Simulation summary

At the SevenNet-l3i5 (machine-learned potential) level, dihafnium silicide (Hf2Si) (P-62m) shows a formation energy of -0.65 eV per atom. When Hf2Si (I4/mcm) is measured, the formation enthalpy is -190 kJ/mol (298 K).

At the PBEsol level, scandium tin sulfide (Sc4SnS3) (Cmmm) shows a volume of 18.8 Å³ per atom.

According to HSE06, a (010) film of FeCoSi (about 7 Å thick, with Zr for the outermost Co) (remark: doubtful) has a work function of 3.33 eV.

At the rVV10 level, As_Se (next to 3 Ta) in MoTaS3Se (P3m1) (substituted fraction x = 1/6) shows a substitution energy of 1.61 eV.

At the PBEsol level, BaSrH2Br4 (Pm) shows a volume of 27.2 Å³ per atom.

At the r²SCAN level, Ta_Hf (15-fold site) in hafnium germanide (Hf5Ge3) (P63/mcm) (substituted fraction x = 1/20) shows a lattice constant a of 7.950 Å, a lattice constant c of 5.521 Å, a mean distance from the doped site to its 15 nearest neighbours of 3.182 Å and a change in volume per atom of -0.661 %.

According to PBEsol, Ce2InGe2 (P4/mbm) has a density of 7.715 g/cm³, a mean distance to the nearest neighbour of 2.789 Å, a lattice constant a of 7.329 Å, a lattice constant c of 4.330 Å and a mean distance from Ce to its 15 nearest neighbours of 3.415 Å. As measured, Ce2InGe2 (P4/mbm) has a = 7.563, c = 4.381 Å (diffraction).

At the SevenNet-l3i5 (machine-learned potential) level, Pt2AgAuGa4 intermetallic (Pm) shows a formation energy of -0.41 eV per atom.

At the MS0 level, TlCuSe (P4/nmm) shows a calculated band gap of 0.00 eV. In the lab, TlCuSe (P4/nmm) shows a band gap of 0.56 eV (polycrystal, doped, Arrhenius fit of Hall carrier density).

According to HSE06, a neutral I vacancy in Ag2CdI4 (I-42m) (35-atom cell, from the pure elements) (remark: doubtful: it includes the strain energy of another functional's geometry) has a formation energy of 3.07 eV.

At the HSE06 level, B_P in Co2LaSiP (I4mm) (substituted fraction x = 1/5) (remark: doubtful: it relaxed to a cell whose proportions differ from the given one's by over 8%) shows a density of states within about 0.4 eV of the Fermi level of 0.313 states/eV per atom, a spin polarisation near the Fermi level of 1.30 %, a net spin moment of the cell of 13.05 μB and a largest spin moment on one atom of 1.677 μB.

According to HSE06, the (110) surface of ZrCu2In (Fm-3m) (4.5 Å film) has a work function of 3.95 eV.

According to BEEF-vdW, neutral V_Cd (site 2 of 5) in cadmium zinc sulfide (Cd5ZnS6) (Pm) (24-atom simulation cell) (remark: doubtful: the moment doesn't fit the electron count, so bands are partly filled on this k-mesh) has a net spin moment of the cell of 1.484 μB and a largest spin moment on one atom of 0.249 μB.

According to HSE06, Ir substituting for Rh in LiRhGa2 (Fm-3m) (1 in 8) has a density of states within about 0.4 eV of the Fermi level of 0.305 states/eV per atom.

At the PBEsol level, Si_As in barium arsenide (Ba2As) (Pnma) (substituted fraction x = 1/8) shows a substitution energy of 1.48 eV.

According to HSE06, BaGaBi intermetallic (P3m1) has a calculated band gap of 0.43 eV.